[SevenNet-0 (machine-learned potential)] monoclinic Ta6O (C2/m, #12), under biaxial strain of -2.4% in the (001) plane: lowest optical phonon at the zone centre (negative if imaginary) = 37.56 cm⁻¹
[HSEsol] trigonal SrMgCu2Si2 (P-3m1, #164): lowest optical phonon at the zone centre (negative if imaginary) = 99.00 cm⁻¹
[r2SCAN] cubic Pb7SnTe8 (Fm-3m, #225): lowest optical phonon at the zone centre (negative if imaginary) = -25.63 cm⁻¹
[HSE06] Co2Zn2Ge (P-3m1), -2.4% uniaxial strain along [11-20]: lowest optical phonon at the zone centre (negative if imaginary) = 118.1 cm⁻¹
[HSE06] TaFeIr2 (I-4m2) (remark: not the ground state): lowest optical phonon at the zone centre (negative if imaginary) = 108.5 cm⁻¹
[PBEsol] hexagonal BaLiSn (P6_3/mmc, #194): lowest optical phonon at the zone centre (negative if imaginary) = -32.26 cm⁻¹
[PBEsol] tetragonal SnGeSi4 (I-4m2, #119), [110]–[001] shear strain: +2.4%: lowest optical phonon at the zone centre (negative if imaginary) = 75.25 cm⁻¹
[PBEsol] tetragonal Au4Ag2ZnCd (I4/mmm, #139): lowest optical phonon at the zone centre (negative if imaginary) = 56.54 cm⁻¹
[PET-OMat-S+D3(BJ) (machine-learned potential)] Ba4O3 (P-43m): lowest optical phonon at the zone centre (negative if imaginary) = 76.60 cm⁻¹, mean lattice thermal conductivity at 300 K = 3.556 W/(m K), mean lattice thermal conductivity at 300 K with a single isotope of each element = 3.568 W/(m K)
[r2SCAN] scheelite-type YVO4: lowest optical phonon at the zone centre (negative if imaginary) = 151.8 cm⁻¹, mean lattice thermal conductivity at 300 K = 7.393 W/(m K), lattice thermal conductivity across the c axis at 300 K = 7.894 W/(m K), lattice thermal conductivity along the c axis at 300 K = 6.391 W/(m K), mean lattice thermal conductivity at 300 K with a single isotope of each element = 7.397 W/(m K); vs observed: YVO4 (I41/amd): thermal conductivity = 8.9 W/(m K) (in the basal plane, 295 K, quasi-one-dimensional flash method), thermal conductivity = 12.1 W/(m K) (along c, 295 K, quasi-one-dimensional flash method); YVO4 (zircon, I41/amd): thermal conductivity = 9.6 W/(m K) (single crystal, along a, 300 K, undoped)
[AM05] tetragonal HfFeNiSi2 (I-4m2, #119): lowest optical phonon at the zone centre (negative if imaginary) = 141.1 cm⁻¹
[r2SCAN] ScLiSe2 (R3m): lowest optical phonon at the zone centre (negative if imaginary) = 100.1 cm⁻¹, mean electronic relative permittivity = 6.173, long-wavelength refractive index (mean over directions) = 2.485, birefringence (extraordinary less ordinary index) = -0.497
[MACE-MPA-0 (machine-learned potential)] tetragonal CdLaCuGa2 (I-4m2, #119): lowest optical phonon at the zone centre (negative if imaginary) = 45.88 cm⁻¹
[optB88-vdW] orthorhombic MgRuGa (Pmmm, #47): lowest optical phonon at the zone centre (negative if imaginary) = 141.0 cm⁻¹
[r2SCAN] CsRb3S2 (P-4m2): lowest optical phonon at the zone centre (negative if imaginary) = 45.22 cm⁻¹, mean lattice thermal conductivity at 300 K = 1.379 W/(m K), lattice thermal conductivity across the c axis at 300 K = 1.424 W/(m K), lattice thermal conductivity along the c axis at 300 K = 1.288 W/(m K), mean lattice thermal conductivity at 300 K with a single isotope of each element = 1.381 W/(m K)
[r2SCAN] cubic MgZrRu4 (F-43m, #216), (001) plane strained biaxially by +3%, remaining dimensions unchanged: lowest optical phonon at the zone centre (negative if imaginary) = -61.69 cm⁻¹